Simulation summary

Al<sub>8</sub>Pd<sub>4</sub>Ca [I4/mmm] was studied in r2SCAN+rVV10, where its elongation of the equilibrium crystal habit equals 1, its flatness of the Wulff construction equals 1.03, its fractional area of the dominant set of symmetry-equivalent faces on the Wulff polyhedron equals 25 %, its weighted surface energy of the Wulff shape equals 1.60 J m⁻², its formation energy at a particle size of 5 nm equals -0.494 eV per atom and its sphericity of the Wulff shape equals 0.96.
thorium sesquiselenide [Pnma] was studied in r2SCAN meta-GGA, where its mean atomic volume equals 26.5 Å³ per atom.
Within r2SCAN meta-GGA, Ti<sub>5</sub>In<sub>2</sub>N<sub>3</sub> [R-3m] is found to have a magnetization M of 0.00 μB/atom.
Cu<sub>2</sub>La<sub>2</sub>Ge<sub>3</sub> [Cmcm] was studied in r2SCAN meta-GGA, where its formation energy from the elements equals -0.68 eV per atom.
Interstitial Ag in Lu2Mo4O15 [P21/c] was studied in r2SCAN, against HSE06's band edges, where its donor ionization energy ΔE<sub>D</sub> from the conduction band edge equals 0.23 eV and its depth of the defect's deepest level from the nearer band edge equals 1.14 eV.
Within r2SCAN+D4, BiTeO<sub>3</sub>I(100) [P2<sub>1</sub>/c] is found to have a γ<sub>surf</sub> of 0.13 J m⁻².
Within HSE06 hybrid DFT, BaSbF5 [Pbcm] is found to have a computed VBM–CBM gap of 6.13 eV.
perovskite holmium scandate was studied in r2SCAN+rVV10, where its elastic shear modulus equals 92 GPa and its tensile modulus equals 237 GPa.
CaAgGa [P-6m2] was studied in r2SCAN meta-GGA, where its formation energy from the elements equals -0.42 eV per atom.
MgBF<sub>5</sub> [C2/c] was studied in r2SCAN+rVV10, where its elastic shear modulus equals 27 GPa and its tensile modulus equals 66 GPa.
In the lab, YAlO3 (P63/mmc) shows a volume of 12.34 Å³/atom (diffraction). Within HSE06 hybrid DFT, YAlO3 [P63cm] is found to have a mean atomic volume of 11.6 Å³ per atom.
Within r2SCANh, Ge<sub>23</sub>O<sub>48</sub>P [C2] is found to have a formation energy from the elements of -1.77 eV per atom.
Zn3BeSe4 [P-43m] was studied in r2SCAN+rVV10, where its crystallographic density D<sub>x</sub> equals 5.15 g cm⁻³, its signed distance to the hull of all other phases (positive above) equals 16 meV atom⁻¹ and its cohesive energy per atom equals 3.31 eV per atom.
PdHfGe(101) [Pnma] was studied in r2SCAN meta-GGA, where its E<sub>vac</sub> − E<sub>F</sub> equals 4.01 eV.
Within HSE06 hybrid DFT, ordered MgGe<sub>0.5</sub>Si<sub>0.5</sub>N<sub>2</sub> [I-42m] is found to have a computed VBM–CBM gap of 3.59 eV.
UGaGe2 [P4/mmm] was studied in r2SCAN meta-GGA, where its magnetization M equals 0.00 μB/atom.